NaZnP (P63/mmc) was studied in GGA-PBEsol, where its calculated minimum direct band gap equals 1.111 eV.

Within GGA-PBEsol, ilmenite zinc tin trioxide (-3% biaxial strain parallel to (0001)) is found to have a calculated minimum direct band gap of 1.665 eV. Experimentally, unstrained ZnSnO3 (R-3) has a band gap of 3.7 eV (powder, optical absorption).

zinc blende ZnTe was studied in GLLB-SC, where its calculated minimum direct band gap equals 1.961 eV. Experimentally, it has a band gap of 2.3 eV (300 K).

Within M11, SnSi5C6 (P-4m2) is found to have a calculated minimum direct band gap of 6.850 eV.

Within DD-PBE0, AlGaSe2 (Cm) (constrained to the AlGaTe2 lattice) is found to have a calculated minimum direct band gap of 2.081 eV.

Be2Zn3STe4 (R3m) was studied in r2SCAN+SOC, where its calculated minimum direct band gap equals 1.186 eV.

Within GGA-PBEsol, Li2CaCl2Br2 (Cmmm) is found to have a calculated minimum direct band gap of 4.613 eV.

Ga2BP3 (P3m1) (-0.75% biaxial strain parallel to (0001)) was studied in MS2, where its calculated minimum direct band gap equals 1.437 eV.

Cs2SrMg2S4 (C2/m) (-0.8% biaxial strain in the (001) plane) was studied in GLLB-SC, where its calculated minimum direct band gap equals 5.678 eV.

ICl3 (iodine(III) chloride) (P-1) (at 2 gigapascals) was studied in rVV10, where its calculated minimum direct band gap equals 1.179 eV.

Ba2HfZrO6 (Fm-3m) (-3% biaxial strain parallel to (001)) was studied in HSE, where its calculated minimum direct band gap equals 4.889 eV, its strain energy Es equals 35.10 meV atom⁻¹ and its average of the two in-plane principal stresses (tension taken as positive) equals -13.37 GPa.

LiCuGa2Se2S2 (C2) was studied in DD-RSH-CAM, where its calculated minimum direct band gap equals 3.149 eV.